Calculated properties

rutile WO2 (space group No. 136), (110) facet, 10.5 Å thick film; r²SCAN; vacuum work function: 4.9 eV [observed: WO2 (P21/c): work function = 4.95 eV]
BN (space group P-6m2); rev-vdW-DF2; average volume per atom: 9 Å^3/atom [observed: BN (F-43m): volume = 5.91 Å³/atom (diffraction)]
monoclinic Al3 As2 In4 P5 (space group No. 8), neutral missing arsenic atom (v_As) (next to 3 Al and 1 In), 42 atoms/cell; PBEsol; mean radial displacement of the defect's first coordination shell (positive outward): -0.276 Å; largest host-atom relaxation distance: 0.717 Å
m-Li2ZrO3, (010) facet, 13.6 Å thick film; HSE06@PBE; calculated minimum direct band gap: 4.905 eV [observed: bulk Li2ZrO3 (C2/c): smallest direct gap = 5.5 eV (powder, UV-vis diffuse reflectance)]
tetragonal Ir1 O2 (space group No. 136), hafnium on the iridium site (Hf_Ir), sublattice concentration 1/8; r²SCAN; electronic density of states near the Fermi level (within about 0.4 eV): 0.447 states/eV per atom
monoclinic B4 Co1 Cr1 Fe1 Mo3 (space group No. 6); SevenNet-l3i5 (machine-learned potential); polycrystalline transverse sound velocity: 3.698 km s⁻¹; θD from elastic constants: 570.9 K
trigonal C3 Ge1 Si3 Sn1 (space group No. 156); PBEsol; lattice parameter a: 3.364 Å; cell length c: 11.41 Å
CoNi (space group R-3m), (10-10) surface, 5.6 Å film; PBEsol; electronic density of states near the Fermi level (within about 0.2 eV): 1.412 states/eV per atom; spin polarization near the Fermi level: -78.35 %; highest spin magnetic moment among all atomic sites: 1.844 Bohr magnetons
pyrite-type MgTe2 (space group No. 205), (111) facet, 8.2 Å thick film; PBE; mean nearest-neighbor separation: 2.808 Å; height difference between the highest and lowest nuclei in the film: 6.320 Å; min. internuclear distance: 2.655 Å
Al6C3N2 (space group R-3m), Cl substituting for N, 1 in 6; PBE; lattice parameter a: 3.312 Å; cell length c: 41.22 Å; mean dopant–neighbour distance over the 4 closest atoms: 2.486 Å; ΔV_atom/V_atom: 4.050 %
tetragonal Hg5 S4 Se1 (space group No. 119), (100) facet, 4.2 Å thick film; PBEsol; valence band maximum below the vacuum level: 5.4 eV
monoclinic Al5 Ga1 N6 (space group No. 8), neutral gallium-on-aluminum antisite (Ga_Al) (site 3 of 5), 36 atoms/cell; PBE; mean radial displacement of the defect's first coordination shell (positive outward): 0.053 Å; largest host-atom relaxation distance: 0.060 Å